Calculated properties

crystal	symmetry	system	method	remark	net magnetic moment [μB/atom]	experiment
YMn2Sn2	I4/mmm	-	PBEsol	not the ground state	0.92	-
K2BaMnV2O8	P-3m1	+2% biaxial strain in the (11-20) plane	PBEsol	-	0.36	-
Ni3Au4	I4/mmm	-	OFR2	-	0.16	-
Mn2S3	R-3c	external pressure of 4.5 GPa	PBEsol	-	0.00	-
CrFCl2	Immm	+2% biaxial strain in the (001) plane, other dimensions held	r2SCAN+rVV10	-	0.75	-
Co6Fe3Al2In	Immm	-0.75% uniaxial strain along [100]	r2SCAN	-	1.29	-
Fe7Co5PtNi	P4mm	external pressure of 20 GPa	OFR2	-	2.08	-
CoPt3	Pm-3m	uniaxial strain ε = -1.5% along [110]	PBEsol+SOC	-	0.69	unstrained Co0.25Pt0.75 (Pm-3m): saturation moment per atom 0.61 μB
Co3Rh5	P4/mmm	on the lattice of Co3Pt5	PBEsol	-	0.83	-
PtV2SnS8	P2/m	-	rVV10+SOC	-	0.15	-
Ta6Co5Cu	Immm	-	BEEF-vdW	-	0.71	-
C2CuN2Se2	P21/c	at the lattice parameters of C2HgN2Se2	r2SCAN+D3(BJ)	-	0.14	-
L10 CoPt	P4/mmm	-	PBEsol	-	1.09	net moment 1.2 μB/atom
HfFe2Al	Pm-3m	-	TM	-	0.03	-
BiVSe4	C2/m	at the lattice parameters of BiTaSe4	HSE06+D3(BJ)	-	0.07	-
MgMn2PbO6	R3	-	HSE06	-	0.60	-